Computed values

[r2SCAN] In3Ag2Hf3 (Immm, no. 71): mean atomic volume = 20.2 Å³/atom
[r2SCAN+U] Cu6Cs7F19 (P21/c, no. 14): mean atomic volume = 17.6 Å³/atom; vs measured: volume = 17.63 Å³/atom (diffraction)
[r2SCAN] NbV4Mo (F-43m): mean atomic volume = 14.6 Å³/atom
[r2SCAN] IrY2Si (Amm2, no. 38): mean atomic volume = 22.0 Å³/atom